First-principles data

Compound & Symmetry & System & experimental value & Functional & Remark & Result \\
\hline
Ta$_{2}$Pb$_{3}$O$_{8}$ & R$\bar{3}$m & - & - & r2SCAN+rVV10 & - & hole mass (harmonic mean over directions) 0.974 m_e \\
Ni$_{3}$Si & I4/mmm & - & Ni3Si (Pm-3m): formation enthalpy -149.1 kJ/mol (298 K) & PBEsol & - & formation energy -0.48 eV per atom \\
Li2MgHfSe4 & P2/m & - & - & WC & - & calculated band gap 0.70 eV \\
CaTi2Ir2 & I4/mmm & at 2.5 GPa & - & r²SCAN & - & density of states within about 0.2 eV of the Fermi level 0.777 states/eV per atom \\
CoSb$_{3}$ & Im$\bar{3}$ & at 0.5 GPa & CoSb3 (Im-3) at ambient pressure: volume 23.69 Å³/atom (diffraction) & r2SCAN+rVV10 & - & volume 22.8 Å³ per atom \\
LaSc3S4 & Pm-3m & +1.5% biaxial strain in the (001) plane & - & HSE06 & without LO-TO splitting & highest zone-center phonon 391 cm⁻¹ \\
As2O3 & Pnma & - & As2O3 (monoclinic, P21/c): band gap 4.0 eV & MN15 & - & calculated smallest direct gap 5.237 eV \\
K2PtSe2 & Immm & +1.5% shear strain between [100] and [010] & - & PET-MAD-S 1.6+D3(BJ) (machine-learned potential) & - & energy relative to the unstrained cell 0.428 meV/atom; shear stress 0.352 GPa \\
Ru$_{6}$WNbSi$_{4}$ & I4/mmm & at 6 GPa & - & r²SCAN & - & density of states within about 0.4 eV of the Fermi level 0.447 states/eV per atom \\
PtPd$_{2}$Cs$_{2}$Se$_{4}$ & Fmmm & -0.75% biaxial strain in the (010) plane & - & MACE-MPA-0 (machine-learned potential) & - & energy relative to the unstrained cell 0.272 meV/atom; mean in-plane stress, positive in tension -0.194 GPa \\
B$_{2}$NP & Pmc2$_{1}$ & - & - & r²SCAN & - & hole mass (harmonic mean over directions) 0.304 m_e \\
KBaP & F-43m & - & - & PBEsol & doubtful & mean electronic relative permittivity 6.186; long-wavelength refractive index (mean over directions) 2.487 \\
InAlSb2 & R3m & - & - & r²SCAN & - & lattice constant a 4.498 Å; lattice constant c 44.16 Å; density 4.960 g/cm³; mean distance to the nearest neighbour 2.725 Å \\
SiC & C2/m & -3.6% uniaxial strain along [100], other dimensions held & - & PET-OMat-S (machine-learned potential) & - & energy relative to the unstrained cell 17.80 meV/atom; uniaxial stress, positive in tension -14.45 GPa \\
Pb$_{5}$Ge$_{2}$S$_{5}$Se$_{2}$ & R3m & - & - & SCAN+rVV10 & doubtful: it includes the strain energy of another functional's geometry & formation energy -0.48 eV per atom \\
AlInO$_{3}$ & R$\bar{3}$ & on the lattice of GaAlO3 & - & HSE06 & - & calculated smallest direct gap 5.688 eV \\
PbO2 & I4/m & - & - & DSH & - & calculated smallest direct gap 2.437 eV \\
Ga$_{3}$CdBa & F222 & - & - & PBEsol & - & calculated band gap 0.00 eV \\
Si4Ge3Sn & R3m & - & - & LDA & - & volume 22.4 Å³ per atom \\
Zn$_{2}$PdBaSi & I4mm & - & - & r²SCAN & - & density 6.481 g/cm³; mean distance to the nearest neighbour 2.696 Å; lattice constant a 4.403 Å; lattice constant c 10.64 Å; mean distance from the Pd site to its 5 nearest neighbours 2.635 Å \\
TaCa$_{2}$CsO$_{5}$ & Immm & on the lattice of RbCa2TaO5 & - & PBEsol & - & static dielectric constant 22.0 \\
CdBeSi$_{2}$P$_{4}$ & I$\bar{4}$ & - & - & r²SCAN & - & lattice constant a 5.375 Å; lattice constant c 10.46 Å; density 3.313 g/cm³; mean distance to the nearest neighbour 2.271 Å \\
ordered Sc$_{0.5}$Al$_{0.5}$N & R3m & at 4 GPa & - & HSE06 & - & calculated band gap 4.20 eV \\
Ta2O5 & Cmmm & +3.6% biaxial strain in the (100) plane, other dimensions held & unstrained Ta2O5 (phase not stated): band gap 3.85 eV (crystalline) & HSE06 & - & calculated band gap 3.50 eV \\